Computed values

formula & space group & case & method & remark & result & lab value \\
\hline
La3Tl2 & P4/mbm, tetragonal & - & r2SCAN meta-GGA & the magnetic order is undecided & magnetization M 0.11 μ_B/atom & - \\
Ti2W8Se13S16 & P-1 & - & r2SCAN+rVV10 & - & magnetization M 0.00 μ_B/atom & - \\
Ni2Cu2Zn3Ge(212) surface & Pmmn, orthorhombic & - & r2SCAN meta-GGA & - & molecular H2 adsorption energy (DFT, r2SCAN) -0.17 eV & - \\
Li2Mg2Hg3Al2S9 & Cm, monoclinic & phosphorus substituting for sulfur (P_S) & the study of a defect (r2SCAN+rVV10, against HSE06's band edges, with one trapped carrier's self-interaction removed) & - & defect formation energy at mid-gap under the most favorable growth conditions 1.16 eV & - \\
hexagonal yttrium indate & P63cm, hexagonal & - & HSE06 hybrid DFT & - & computed E_gap 3.60 eV & band gap = 3.8 eV (powder, diffuse reflectance edge) \\
TiNi2Pt10Zn3(101) surface & P4/mmm, tetragonal & - & r2SCAN meta-GGA & on the TiNiPt5Zn side of (101), O next to Ti, H to Pt and Ti & dissociation barrier of adsorbed H2O (r2SCAN) 0.40 eV; DFT-r2SCAN transition-state energy for bond cleavage in H2O -0.65 eV & - \\
Bi3Se2S2(110) surface & C2/m, monoclinic & - & r2SCAN+rVV10 & - & valence band maximum below the vacuum level 4.77 eV & - \\
LuYO2(O2) & P21/m, monoclinic & (11-1) surface plane & HSE06, as a correction to r2SCAN+rVV10 & - & HSE06 ionisation potential (IP) 6.68 eV; EA (HSE06) 0.83 eV & - \\
Fe3Al2Si4 & Cmcm & neutral Fe vacancy, Fe-rich & r2SCAN meta-GGA & - & ΔE_f 2.34 eV & - \\
Zr5Ge4 & P21/c, monoclinic & - & r2SCAN meta-GGA & - & crystal density 7.13 g/cc; energy above the convex hull of competing phases -34 meV per atom; atomisation energy per atom 5.81 eV per atom; electronic density of states at the Fermi level N(E_F) 0.58 per eV per atom & - \\
LiPt8Cu15(113) surface & Fmmm, orthorhombic & - & RPBE & - & DFT-RPBE adsorption energy E_ad of molecularly adsorbed H2O -0.35 eV & - \\
CsVO2Cl2 & Pnma & (110) surface & r2SCAN+rVV10 & - & surface energy per unit area 0.20 J/m2 & - \\
OsPt2Sb2As2Te2 & Pca21 & - & HSE06 hybrid DFT & - & computed E_gap 0.23 eV & - \\
Pt8Ag & P-31m, trigonal & - & r2SCAN meta-GGA & - & G 65 GPa; modulus of elasticity 179 GPa & - \\
Ti2VO6 & P42/mnm, tetragonal & - & r2SCAN+U+rVV10 & - & mean atomic volume 10.2 A^3/atom & - \\
SrZn5(21-31) surface & P6/mmm, hexagonal & - & r2SCAN meta-GGA & - & surface energy per unit area 0.95 J/m2 & - \\
RbZn3GaS5 & C2/c & P on S's site & r2SCAN, against HSE06's band edges & - & acceptor CTL w.r.t. VBM 1.30 eV; deepest defect level measured from the nearest band edge 1.30 eV; photon energy ħω_max at the maximum of the defect emission band 1.76 eV; classical energy barrier to non-radiative capture at the defect 1.98 eV & - \\
Ti3Os5Ge2 & R-3m, rhombohedral & - & BEEF-vdW & - & magnetization M 0.00 μ_B/atom & - \\
Sr5Hf2N6 & C2/m, monoclinic & - & r2SCAN meta-GGA & - & heat of formation -0.97 eV per atom & - \\
TiV2B4 & Immm, orthorhombic & - & DFT (PBEsol) & - & G 253 GPa; modulus of elasticity 584 GPa & - \\
WC-type ZrSe & - & - & r2SCAN meta-GGA & - & crystal density 7.02 g/cc; energy above the convex hull of competing phases -141 meV per atom; atomisation energy per atom 5.66 eV per atom; electronic density of states at the Fermi level N(E_F) 0.08 per eV per atom & - \\
CoO2 & P-31m & - & r2SCAN+U+rVV10 & - & mean atomic volume 16.6 A^3/atom & CoO2 (Cm): volume = 10.12 Å³/atom (diffraction) \\
Hf3Pb2C2 & P-3m1, trigonal & - & r2SCAN meta-GGA & - & magnetization M 0.00 μ_B/atom & - \\
LaBiGeO6 & P312, trigonal & - & r2SCAN+rVV10 & - & mean atomic volume 13.8 A^3/atom & - \\
Zr5CuHg4(001) surface & P4/n, tetragonal & slab: large & r2SCAN meta-GGA & - & energy of hydrogen adsorption with the regularized-restored SCAN (r²SCAN) functional -0.19 eV; OH adsorption energy (r2SCAN) -0.18 eV; r²SCAN adsorption energy difference ΔE_H − ΔE_OH -0.02 eV & - \\
SrLaPt2 & Amm2, orthorhombic & - & r2SCAN meta-GGA & - & G 26 GPa; modulus of elasticity 68 GPa & - \\
Hg2TlI & Cmcm, orthorhombic & - & r2SCAN+rVV10 & - & heat of formation -0.33 eV per atom & - \\
CdZn4Te4S & Imm2, orthorhombic & - & r2SCAN+rVV10 & - & bulk elastic modulus 54 GPa & - \\
Li4Mn3Si2 & Pm, monoclinic & - & DFT (PBEsol) & - & mean atomic volume 13.7 A^3/atom & - \\
Y2CdF8 & P21/c, monoclinic & - & r2SCAN meta-GGA & - & crystal density 5.05 g/cc; energy above the convex hull of competing phases 34 meV per atom; atomisation energy per atom 5.39 eV per atom & - \\
LaCo2B2 & I4/mmm, tetragonal & - & r2SCAN+rVV10 & - & bulk elastic modulus 148 GPa & - \\
BiTeO4 & Cc, monoclinic & - & r2SCAN meta-GGA & - & computed E_gap 3.06 eV & - \\